Simulation summary

We ran DFT (PBEsol) on Hf2As3S [P4mm, tetragonal] and found that its lowest q = 0 optical phonon frequency ν_opt (minus sign if imaginary) is 76.44 cm^-1, its ab-plane electron-phonon resistivity at 300 K is 13.02 μΩ-cm, its phonon resistivity ρph parallel to c at T = 300 K is 261.1 μΩ-cm, its EPC constant λ is 0.380 and its electronic mean free path ℓ at 300 K is 11.27 nm.

We ran PET-MAD-S 1.6 (machine-learned potential) on Sc2InAlN4 [C2/m, monoclinic] (remark: without LO-TO splitting) and found that its maximum zone-center phonon frequency (no LO-TO splitting) is 689 cm^-1.

We ran PET-OMat-S (machine-learned potential) on NbCoIrSi2 [I-4m2, tetragonal] and found that its enthalpy of formation is -0.53 eV/atom.

When Cs5ClI4 [Immm, orthorhombic] is calculated with MGGAC (remark: doubtful), the direction-averaged hole mass mh (harmonic mean) is 1.832 mₑ.

When Ru4Ni3PdP4 [P-43m, cubic] is calculated with SevenNet-0 (machine-learned potential), the enthalpy of formation is -0.47 eV/atom.

We ran r2SCAN meta-GGA on magnesium orthotitanate [C2/m, monoclinic] and found that its mean atomic volume is 11.6 Å³ per atom.

When Cu2CdSiSe4 [I-42m, tetragonal] is calculated with DFT (PBEsol), the average electron effective mass is 0.05 mₑ.

We ran r2SCAN meta-GGA on Cs2RbRhF6 [R-3, rhombohedral] (remark: doubtful) and found that its enthalpy of formation is -2.64 eV/atom.

When Sn2STe3 [P-3m1, trigonal] (on the lattice of Mo2STe3) is calculated with r2SCAN+rVV10, the electronic DOS in a window of about ±0.4 eV centered on the Fermi energy is 0.563 states/eV per atom.

We ran vdW-DF-C09 on Mg2ZnN2 [I4/mmm] (+1% uniaxial strain along [100]) and found that its calculated smallest direct gap is 0.422 eV.

We ran rev-vdW-DF2 on 3R-tantalum disulfide [R3m, rhombohedral] (+2% biaxial strain in the (0001) plane) (remark: without LO-TO splitting) and found that its maximum zone-center phonon frequency (no LO-TO splitting) is 395 cm^-1. Measurements on unstrained TaS2 (2H, P63/mmc) find a highest zone-centre phonon of 404 cm⁻¹ (single crystal, 300 K, Raman spectroscopy).

When Ba2PdCu [Amm2] is calculated with TM (remark: doubtful: it includes the strain energy of another functional's geometry), the enthalpy of formation is -0.16 eV/atom.

When HgZnS2 [Pna2_1, orthorhombic] (+1% biaxial strain in the (001) plane) is calculated with HSE06 hybrid DFT (remark: without LO-TO splitting), the maximum zone-center phonon frequency (no LO-TO splitting) is 317 cm^-1.

When MgHg4Se2Te3 [R3m, rhombohedral] is calculated with r2SCAN meta-GGA, the lowest q = 0 optical phonon frequency ν_opt (minus sign if imaginary) is 15.16 cm^-1.

When VCo3Al2 [P4/mmm] is calculated with r2SCAN meta-GGA, the theoretical density is 6.709 g/cm^3, the average distance from each atom to its closest neighbor is 2.454 Å, the lattice parameter a is 2.841 Å, the c is 8.637 Å and the average distance from the Al site to its 12 nearest neighbors is 2.603 Å.

When LiTaOsGe [F-43m, cubic] is calculated with WC, the enthalpy of formation is -0.34 eV/atom.

When Ru2PtAg [Pmmm, orthorhombic] is calculated with optB88-vdW, the electronic DOS in a window of about ±0.2 eV centered on the Fermi energy is 1.335 states/eV per atom and the mean carrier speed at the Fermi energy is 2.967 10⁵ m/s.

When H2HgNCl [Pmma] is calculated with rVV10, the lowest q = 0 optical phonon frequency ν_opt (minus sign if imaginary) is 42.41 cm^-1.

When zirconium titanate [C2, monoclinic] is calculated with PET-MAD-S 1.6 (machine-learned potential), the mean atomic volume is 12.9 Å³ per atom.

We ran DFT (PBEsol) on Zr4VWN6 [C2/m, monoclinic] (remark: not the ground state; doubtful: the cell and its end members may not have kept one structure) and found that its energy relative to the composition-weighted average of Zr2VN3 and Zr2WN3 in their Immm forms is -11.19 meV per atom.

When TiGeO4 [I-4m2, tetragonal] (-1% biaxial strain in the (001) plane) is calculated with PET-OMat-S (machine-learned potential), the mean atomic volume is 11.3 Å³ per atom.

We ran DFT (PBEsol) on HgCu4 [I4/m] and found that its mean atomic volume is 13.1 Å³ per atom.

When CaMnS2O8 [C2/m] (on the lattice of CaCoS2O8) is calculated with HSE06 hybrid DFT, the magnetic moment is 0.42 μ_B/atom.

We ran r2SCAN meta-GGA on Cd3Hg2Te5 [Imm2, orthorhombic] and found that its enthalpy of formation is -0.42 eV/atom.